Calculated properties

Crystal  Space group  Case  Method  Result  expt.
MgH4O2I2  #12  -  HSE06 hybrid DFT  calculated E_g^dir 5.078 eV  -
Cd4SSeTe2  #121  -  r2SCAN+D3(BJ)-ATM  calculated E_g^dir 0.969 eV  -
Sr2Cu2MgO2S2  #139  -  HSE06 hybrid DFT  calculated E_g^dir 2.849 eV  -
NaBeP  #129  -  r2SCANh  calculated E_g^dir 2.519 eV  -
Ca2BiSbO6  R-3  on the lattice of Ba2BiSbO6  DD-RSH-CAM  calculated E_g^dir 4.726 eV  -
Au2SnS2Se  Cmc21  -  HSE06 hybrid DFT  calculated E_g^dir 2.261 eV  -
Na2HOCl  #99  -  MS1  calculated E_g^dir 4.746 eV  -
Ga6Se5S  P3m1  at 1.5 GPa  r2SCAN+D3(BJ)  calculated E_g^dir 1.452 eV  -
WMo2S2Se4  #8  -  HISS+SOC  calculated E_g^dir 1.808 eV  -
chalcopyrite CuGaSe2  I-42d  at 0.5 GPa  MS-B86bl  calculated E_g^dir 0.382 eV  CuGaSe2 (chalcopyrite, I-42d) at ambient pressure: band gap 1.7 eV (direct)
CdPb3S3Se  #47  -  GW (G0W0@HSE06)  calculated E_g^dir 0.832 eV  -
Ag3PS4  #31  -  HSE06 hybrid DFT  calculated E_g^dir 2.296 eV  optical gap 2.43 eV (at room temperature, by diffuse reflectance)
In4Ga3AlP8  #115  -  GW (G0W0@HSE06)  calculated E_g^dir 2.166 eV  -
Fr3CsPt2H4  #38  biaxially strained by -1.5% in the (100) plane  r2SCAN meta-GGA  calculated E_g^dir 1.666 eV  -
Ga2AlP2As  #44  -  DD-RSH-CAM  calculated E_g^dir 2.471 eV  -
In2AlBN4  #82  +2% uniaxial strain parallel to [110]  DD-RSH-CAM  calculated E_g^dir 2.672 eV  -
Zn2PbO4  #65  -  HSE06 hybrid DFT  calculated E_g^dir 1.595 eV  -
SiAsH  #160  -  PBEsol+D3(BJ)  calculated E_g^dir 2.586 eV  -
rock-salt BaO  -  strained +3% in shear between [001] and [110]  HSE06 hybrid DFT  calculated E_g^dir 3.325 eV; strain energy 2.055 meV atom⁻¹; stress in shear 1.113 GPa  unstrained BaO (NaCl type, Fm-3m): smallest direct gap 3.98 eV (single crystal, 2 K, direct gap at X point)
Zn3Mg2STe4  #160  using the Cd3Mg2STe4 cell parameters  r2SCANh  calculated E_g^dir 1.262 eV  -
Cs3K2AgSb2  #166  biaxially strained by -3% in the (0001) plane  TPSSh  calculated E_g^dir 2.064 eV; strain energy 9.524 meV atom⁻¹; average in-plane stress (tensile positive) -1.218 GPa  -
AuCuGa2Te4  #121  -  HSE06 hybrid DFT  calculated E_g^dir 0.346 eV; hole effective mass (harmonic mean over directions) 0.108 mₑ  -
LiHg2BSe4  I-4  -3% biaxial strain in the (001) plane  r2SCAN meta-GGA  calculated E_g^dir 1.260 eV  -
MgHgZn2S4  R3m  -2.4% biaxial strain in the (0001) plane  TASK  calculated E_g^dir 2.097 eV  -